Simulation summary

1. GaAl$_2$P$_3$ (No. 9), +3.6% biaxial strain in the (010) plane: PET-MAD-S 1.6+D3(BJ) (machine-learned potential) cell volume per atom 21.2 Å3/atom
2. Ruddlesden-Popper Sr$_2$TiO$_4$: DFT-PBEsol frequency of the lowest Γ-point optical mode (negative values denote imaginary frequencies) 114.1 1/cm, one-third of the trace of the high-frequency dielectric tensor 5.052; vs lab value: electronic permittivity 4.5 (powder, infrared reflectivity fit)